Calculated properties

Task: estimate the r²SCAN result for ilmenite-type calcium metastannate.
Answer: calculated VBM–CBM gap 3.8 eV
As measured, CaSnO3 (R-3) has a band gap of 4.4 eV (powder, optical absorption).

Q: What does r2SCAN+rVV10 give for CsPrZnS₃ (Cmcm, orthorhombic) (remark: 4f levels left out)?
A: The calculated VBM–CBM gap is 2.8 eV.